Calculations on Ca₂MgNBi in P4/mmm with r2SCAN yield an atomic volume of 21.3 Å³ per atom. Calculations on In₅AlAs₆ in P3m1 with r2SCAN+rVV10 yield an atomic volume of 27.2 Å³ per atom. Calculations on AgCd₂GaSe₄ in I-4 with PET-OMat-S (machine-learned potential) yield an atomic volume of 27.8 Å³ per atom. With HSE06, we obtain for Cu₃SbS₄ in P-43m an atomic volume of 19.7 Å³ per atom. Experimentally, Cu3SbS4 (I-42m) has a volume of 19.49 Å³/atom (diffraction).